Ta2HfMoP4 [Pmm2] was studied in r²SCAN, where its V/N equals 16.0 Å3/atom.

Within r²SCAN, Nb4N5 [I4/m] (biaxially strained by -0.8% in the (001) plane) is found to have a unit-cell parameter a of 6.828 Å, a unit-cell parameter c of 4.293 Å, a density of 7.329 g/cm3, a mean nearest-neighbour (NN) spacing of 2.107 Å, a minimum first-shell coordination distance d_min of Nb of 2.070 Å and a first-shell Nb bond distance (max.) of 2.205 Å. In experiments on unstrained Nb4N5 (I4/m), a = 6.873, c = 4.298 Å (diffraction).

Within r²SCAN, ordered Hf0.25Zr0.75 [Pmm2] is found to have a resistivity ρ at 300 K of 40.9 μΩ-cm.

Within PET-OMat-S (machine-learned potential), Ag4ScMg [F-43m] is found to have a ν_VRH of 0.333, a longitudinal acoustic velocity (polycrystalline average) of 3.978 km s⁻¹, a polycrystalline transverse sound velocity of 1.989 km s⁻¹ and a Debye characteristic temperature from elastic data of 245.7 K.

ZnPd4La [Cmmm] was studied in r²SCAN, where its unit-cell parameter a equals 5.552 Å, its unit-cell parameter b equals 8.746 Å, its unit-cell parameter c equals 4.466 Å, its density equals 9.646 g/cm3 and its mean nearest-neighbour (NN) spacing equals 2.669 Å.

Within GGA-PBEsol, NaCl-type magnesium selenide is found to have a V/N of 20.2 Å3/atom.

Within HSE, Pb2Si5C [Cmm2] is found to have a near-Fermi-level density of states (DOS, window half-width ≈ 0.2 eV) of 0.250 states/eV per atom.

ordered Ge0.5Si2Sn0.5C2 [P3m1] was studied in r2SCAN-L, where its heat of formation equals 0.24 eV atom⁻¹.

ordered Rb0.6Li0.4I [Immm] was studied in AK13, where its harmonic mean of the directional hole effective masses equals 1.554 m0.

Within GGA-PBEsol, Pt4Nb [I4/m] is found to have a bulk elastic modulus of 280 GPa.

niobium trialuminide (NbAl3) [Pm-3m] was studied in r²SCAN, where its near-Fermi-level density of states (DOS, window half-width ≈ 0.2 eV) equals 0.499 states/eV per atom, its mean magnitude of the group velocity on the Fermi surface equals 5.589 10⁵ m/s, its Hill shear modulus equals 78.09 GPa, its E_VRH equals 196.2 GPa, its elastic constant C11 equals 199.6 GPa and its elastic constant C12 equals 101.3 GPa.

AuNiRh4 [P4/mmm] was studied in r²SCAN, where its heat of formation equals 0.11 eV atom⁻¹.

ScLi2RbAs2 [P-3m1] was studied in GGA-PBEsol (remark: doubtful), where its direction-averaged optical dielectric constant equals 12.56 and its orientationally averaged refractive index in the long-wavelength limit equals 3.544.

Within GGA-PBEsol, H4PbNCl3 [R3] (at a pressure of 8 GPa) (remark: without LO-TO splitting) is found to have a highest phonon wavenumber at q = 0 (without LO–TO splitting) of 3288 cm^-1.

Within r²SCAN, AgLi3Cl4 [R3m] is found to have a V/N of 21.9 Å3/atom.

Within r2SCAN+D3(BJ), MgAg5 [R32] is found to have a near-Fermi-level density of states (DOS, window half-width ≈ 0.2 eV) of 0.268 states/eV per atom.

ordered ZrTaSe0.75S0.25 [I4mm] (in the unit cell of Ti4Ta4Se3S) was studied in r2SCAN+D3(BJ), where its near-Fermi-level density of states (DOS, window half-width ≈ 0.4 eV) equals 0.457 states/eV per atom.

ordered Cd2Sn0.5Ge0.5O4 [C2/m] was studied in r²SCAN, where its me* equals 0.20 m0.

Within HSE, ZrGd3O [P-4m2] is found to have an elastic constant C33 of 118.7 GPa, an elastic constant C44 of 52.73 GPa, a maximum atom-resolved spin moment of 7.146 μB, a ν_VRH of 0.270, a longitudinal acoustic velocity (polycrystalline average) of 3.718 km s⁻¹ and a polycrystalline transverse sound velocity of 2.088 km s⁻¹.

IrTiGe [P6_3/mmc] was studied in GGA-PBEsol, where its resistivity ρ at 300 K equals 19.3 μΩ-cm.

Within DD-PBE0, ordered K0.5Na0.5InBr2 [P2/m] is found to have a calculated min. direct gap of 3.964 eV.

Al2ZnCu2Se5 [Cm] was studied in GGA-PBEsol, where its V/N equals 21.5 Å3/atom.

Within PET-OMAD-S (machine-learned potential), PdKCsGe2 [P-6m2] (biaxially strained by +1% in the (10-10) plane) is found to have a minimum optical phonon frequency ω_min at the Γ point (imaginary modes negative) of 17.42 cm^-1.

Within r2SCANh, ordered NaIn2I1.5Cl1.5 [C2] (remark: doubtful: it includes the strain energy of another functional's geometry) is found to have a ΔE_mix vs. Immm NaIn2I3 and Immm NaIn2Cl3 of -11.18 meV atom⁻¹.